Calculated properties

| Compound | Symmetry | Case | Functional | Remark | Result | experimental value |
|---|---|---|---|---|---|---|
| ordered ZnS0.5Se0.5 | P-4m2 | +1.5% biaxial strain in the (001) plane | Stillinger-Weber (force field) | without LO-TO splitting | top zone-centre optical mode 434 1/cm | - |
| Ca6BiSbN2 | Fm-3m | - | PET-OMat-S (machine-learned potential) | - | ΔEf -1.07 eV/atom | - |
| CuW | P4/mmm | - | MACE-MPA-0 (machine-learned potential) | - | wavenumber of the lowest-lying optical phonon at the Brillouin zone centre (negative if imaginary) 134.8 1/cm | - |
| pyrite-type RuS2 | Pa-3 | at 6 GPa | DFT-r2SCAN | - | wavenumber of the lowest-lying optical phonon at the Brillouin zone centre (negative if imaginary) 183.5 1/cm | - |
| Sr2AlNbO6 | P4/mmm | -3% biaxial strain in the (100) plane | SevenNet-l3i5 (machine-learned potential) | - | volume 12.0 Å³/atom | - |
| alpha-Bi2Pd | C2/m | started as C2/m | DFT-PBE | doubtful: it includes the strain energy of another functional's geometry | ΔEf -0.21 eV/atom | - |
| GaP | R-3m | +2% biaxial strain in the (11-20) plane, other dimensions held | DFT-PBEsol | - | wavenumber of the lowest-lying optical phonon at the Brillouin zone centre (negative if imaginary) 73.84 1/cm | - |
| FeB-type ZrSi | - | -1.5% biaxial strain in the (010) plane | DFT-PBE | - | cell length a 6.912 angstrom; length of lattice vector b 3.848 angstrom; c 5.242 angstrom; ρ_calc 5.683 g/cm3; average nearest-neighbor distance 2.602 angstrom; distance from silicon to the closest atom in its first coordination shell 2.478 angstrom | ZrSi (Pnma): a = 6.968, b = 3.778, c = 5.291 Å (diffraction, on the paper's own axes); unstrained ZrSi (B27 orthorhombic, Pnma): density 5.56 g/cm³ |